Formula  Space group  observed  Theory  Volume [Å³ per atom]
MgCdAlIn3S8  R3m, #160  -  PET-OMAD-S (machine-learned potential)  21.6
Zn2STe  R3m, #160  -  PET-MAD-S 1.6+D3(BJ) (machine-learned potential)  23.5
CsK3  Fm-3m, #225  -  DFT-PBEsol  79.1
Pd2GeSi  P21, #4  -  DFT-PBEsol  14.9
NbSn2  Fddd, #70  volume 22.12 Å³/atom (diffraction)  DFT-PBE  22.8
CoNiAl2  P21  -  DFT-PBEsol  11.9
3R-molybdenum(IV) selenide  -  -  PBE+D3(BJ)  19.7
HfTiO4  I41/a  -  DFT-PBE  10.8
Sn2Pb6Se5TeS2  Pm, #6  -  DFT-PBEsol  28.0
InGaSb2  P3m1, #156  -  DFT (LDA)  30.8
SnGeSi2O8  C2, #5  -  SevenNet-l3i5 (machine-learned potential)  16.3
YSc3InN5  I4mm, #107  -  DFT-PBEsol  12.1
CoNiSi4  P4/mmm  -  DFT-PBE  13.0
ZrTi3B8  P6/mmm, #191  -  DFT-PBE  9.0
BaMg2Tl  Fm-3m, #225  -  PET-OMat-S (machine-learned potential)  30.1
MgZnCdO3  Cm, #8  -  SevenNet-l3i5 (machine-learned potential)  13.7